Simulation summary

CoSbS (space group Pbca, #61), calculated at 300 K by r2SCAN => κ_L 15 W/m·K, lattice thermal conductivity κ_l in the absence of isotopic disorder 15 W/m·K, lattice thermal conductivity at a grain size of 100 nm 7.4 W/m·K, thermal diffusivity α (lattice only) 6.9 mm²/s, C_V per unit volume 2.21 MJ/(m³ K), anharmonic linewidth/frequency (heat-capacity-weighted, %) 0.37; vs lab value: thermal conductivity = 7.86 W/(m K) (polycrystal, 98% dense, 300 K, laser flash with DSC heat capacity)
MgCu₂SiSe₃S (space group Cm, #8) by r2SCAN => ν of the strongest IR band 462 1/cm, integrated IR intensity (strongest peak) 517 km/mol, total intensity of the IR-active modes 2058 km/mol, highest polar longitudinal optical phonon frequency 487 1/cm
Li₂S (space group Pnma, #62) by r2SCAN => electron polaron coupling constant α 2.85, polaron binding energy E_pol (electron) 145 meV, electron polaron effective mass 1.8 m_0, mean LO phonon frequency ω_LO 49 meV
L21 AlNbCo₂ by PBEsol => Drude plasma energy ħω_p in the majority-spin channel 2.8 eV, N(E_F) for majority spin 0.24 per eV per atom, λ (majority spin) 0.25, λ_tr (majority spin) 0.27
Cd₂BiAg₃O₆ (space group C2/m, #12) by r2SCAN => mean coefficient of linear thermal expansion at 1000 K 8.6 10⁻⁶/K, mean coefficient of linear thermal expansion at 1300 K 8.8 10⁻⁶/K
MgMn2SnO6 (space group R3), at 300 K by r2SCAN+U => lattice thermal conductivity (κ_l) along [100] 8.7 W/m·K, lattice thermal conductivity along the b axis 8.7 W/m·K, lattice thermal conductivity κ_l in the c direction 6.5 W/m·K
MnY₄Se₇ (space group Cm, #8) by r2SCAN+rVV10 (remark: without LO-TO splitting) => ω_max(Γ) 226 1/cm
AgSr₂SbO₆ (space group P2₁/c, #14), calculated at 600 K by r2SCAN => frequency at 50% cumulative lattice thermal conductivity for 100 nm grains 65 1/cm, frequency at 90% cumulative lattice thermal conductivity for 100 nm grains 246 1/cm
AgCrZrS4 (space group Imma) by r2SCAN => average on-site harmonic force constant for silver 64 N/m, average on-site harmonic force constant for chromium 156 N/m, average on-site harmonic force constant for zirconium 140 N/m, average on-site harmonic force constant for sulfur 136 N/m
Ag3PS4 (space group P-43n), holes by r2SCAN with spin–orbit coupling (remark: The undoped crystal's own electrons and holes change the coefficient by 10 μV/K or more up to 10¹⁸ per cm³ at 900 K, and the second set's often at heavier doping and lower temperature too. Those values hang on the gap, and on giving electrons and holes the same relaxation time. r2SCAN usually makes a gap too narrow. HSE06 gives these bands a gap of 1.86 eV) => Seebeck coefficient (1e+18 cm⁻³ doping, 900 K) 743 uV/K, Seebeck coefficient (1e+19 cm⁻³ doping, 900 K) 560 uV/K, Seebeck coefficient (1e+20 cm⁻³ doping, 900 K) 362 uV/K, Seebeck coefficient (1e+21 cm⁻³ doping, 900 K) 169 uV/K
Na2Ti4O9 (space group C2/m) by r2SCAN (remark: has imaginary modes; without LO-TO splitting) => ω_max(Γ) 942 1/cm
gamma-SnF₂ (space group P4₁2₁2, #92), hole carriers by HSE06 with spin–orbit coupling => Seebeck coefficient (1e+18 cm⁻³ doping, 600 K) 619 uV/K, Seebeck coefficient (1e+19 cm⁻³ doping, 600 K) 421 uV/K, Seebeck coefficient (1e+20 cm⁻³ doping, 600 K) 230 uV/K, Seebeck coefficient (1e+21 cm⁻³ doping, 600 K) 80 uV/K
Hf₅BN₄ (space group I4/m, #87) by r2SCAN => d_NN(Hf–N) 2.26 angstrom, d_NN(Hf–B) 2.28 angstrom
Sc₂MnO₄ (space group Fd-3m, #227), calculated at 600 K by r2SCAN+U => median phonon mean free path for heat conduction 43 nm, median speed of heat-carrying phonons 3.8 km s⁻¹, median lifetime of heat-carrying phonons 11 ps
CdSr₂As₂ (space group Cmc2₁, #36) by r2SCAN+rVV10 => mass-specific isochoric heat capacity at 298 K 0.276 J/g·K
beta-GaO₂H by r2SCAN => H rms displacement from equilibrium along a, ⟨u_a²⟩^(1/2), at 298 K 0.134 angstrom, H rms displacement from equilibrium along b, ⟨u_b²⟩^(1/2), at 298 K 0.113 angstrom, root-mean-square displacement of hydrogen along the c axis at 298 K 0.116 angstrom